DFT results

[DFT-PBEsol] AgZn2GaO4 [P2/m], on the lattice of AgCd2GaO4: average nearest-neighbor distance = 2.118 angstrom, average distance from the Zn site to its 6 nearest neighbors = 2.301 angstrom
[PET-OMat-S (machine-learned potential)] CoCuRh4O8 [F-43m]: average volume per atom = 11 Å³/atom
[DFT-PBEsol] CdZnMn4O8 [F222], +1.5% biaxial strain in the (001) plane: longest O–X distance (X = first-shell neighbor) = 2.193 angstrom, ε_zz (z normal to the (001) plane) = -2.263 %
[SevenNet-l3i5 (machine-learned potential)] MgPdZn [Imma, No. 74]: average volume per atom = 17 Å³/atom
[DFT-PBEsol] ScN [Fm-3m, No. 225], +2% uniaxial strain along [111]: average volume per atom = 11 Å³/atom; vs lab value: unstrained ScN (Fm-3m): volume = 11.46 Å³/atom (diffraction)
[PBE+D3(BJ)] ordered In0.5Ga0.5S [P-3m1, No. 164]: effective mass of electrons = 0.17 m₀
[SevenNet-0 (machine-learned potential)] RuCo3Si8 [R-3m, No. 166], +1.2% biaxial strain in the (0001) plane: strain energy = 1.193 meV/atom, average in-plane stress (σ_xx + σ_yy)/2 (tensile > 0) = 1.137 GPa
[r2SCAN+D3(BJ)] alpha-BeCl2, -2% biaxial strain in the (100) plane: longest Be–X distance (X = first-shell neighbor) = 2.017 angstrom, ε_zz (z normal to the (100) plane) = 1.560 %